Simulation summary

LaSi5 (#71) by PBEsol -> calculated band gap 0.0 eV; vs observed: LaSi5 (C2/m): band gap = 0 eV (a metal, no gap)
ZnSnP2 (P-4m2), -1% biaxial strain in the (001) plane by PBEsol+SOC -> calculated band gap 0.5 eV; vs observed: unstrained ZnSnP2 (chalcopyrite, I-42d): band gap = 1.45 eV
Ba2CaB2Se4S2 (#2) by r2SCAN+rVV10 -> calculated band gap 2.2 eV
Hf2GeN4 (I-42d), -2.4% uniaxial strain along [001] by r2SCAN+D3(BJ)-ATM+SOC -> calculated band gap 2.0 eV
MoZr3Nb2N6 (#187), on the lattice of HfZr3Nb2N6 by r2SCAN+SOC -> calculated band gap 0.0 eV
Sr2ZrTiN4 (P4mm) by r2SCAN -> calculated band gap 1.3 eV
CsNa2InCl6 (#146) by PBEsol -> calculated band gap 3.5 eV
B4N2PAs (#156), at 3 GPa by HSE06 (remark: doubtful) -> calculated band gap 0.3 eV
Ge5SSe2Te2 (#160) by B3PW91 -> calculated band gap 0.9 eV
VPd (#51), +1.5% uniaxial strain along [100] by HSE12 -> calculated band gap 0.0 eV
rhombohedral BN, -1.5% biaxial strain in the (0001) plane by DD-RSH-CAM -> calculated band gap 6.6 eV; vs observed: unstrained BN (3-layer polytype, R3m): optical gap = 5.95 eV (8 K, micro-photoluminescence)
A15 Nb3Ge (Pm-3n), +3% uniaxial strain along [001] by HSE06 -> calculated band gap 0.0 eV; vs observed: unstrained Nb3Ge (A15, Pm-3n): band gap = 0 eV (a metal, no gap)
Pb2SrS3 (Immm) by r2SCAN -> calculated band gap 1.8 eV
VTiCN (#160) by HSE06 -> calculated band gap 0.0 eV
MoSeTe (#6) by optB88-vdW -> calculated band gap 0.9 eV
Cs2KRbCa4Sb4 (#107), -1.5% uniaxial strain along [100] by r2SCANh -> calculated band gap 2.4 eV
Ga5P4Sb (R3m) by HSE06 -> calculated band gap 0.6 eV
In4Al3PAs6 (#160) by GW (G0W0 from r2SCAN) -> calculated band gap 1.3 eV
CaZrIr2 (#123), -4.5% biaxial strain in the (001) plane, other dimensions held by r2SCAN+SOC -> calculated band gap 0.0 eV
CsRbZnSe (#216), on the lattice of CsRbZnTe by HSE06 -> calculated band gap 2.3 eV
Au2SiSe3 (#36), on the lattice of Au2SiS3 by SCAN+rVV10 -> calculated band gap 0.7 eV
Pb2Cd2SeTe3 (#6) by DD-r2SCANH -> calculated band gap 1.5 eV
TiIrBi (#216), at 2 GPa by HSE06 -> calculated band gap 1.5 eV
As3AlN3P (#156) by HSE06 -> calculated band gap 0.0 eV
NiCu2 (P-3m1), +0.75% uniaxial strain along [11-20] by PBEsol -> calculated band gap 0.0 eV
Cs2HfF6 (P-3m1) by HSE06 -> calculated band gap 9.6 eV
TlSe-type InGaTe2 (I4/mcm), +2% biaxial strain in the (110) plane by vdW-DF3-opt1 -> calculated band gap 0.0 eV
Zr3MnO (#221), -3% uniaxial strain along [110], other dimensions held by r2SCAN+rVV10 -> calculated band gap 0.0 eV
Sr2NCl (#166) by DD-RSH-CAM -> calculated band gap 3.8 eV
chalcopyrite LiInSe2 (I-42d) by HSE06 -> calculated band gap 2.6 eV; vs observed: LiInSe2 (Pna21): band gap = 2.83 eV (300 K, UV-vis-NIR transmission)
MgIn2 (#155) by HSE06 -> calculated band gap 0.0 eV
Mg2Cd3Se3Te2 (#160), -1.2% uniaxial strain along [0001] by PBEsol+D3(BJ) -> calculated band gap 0.5 eV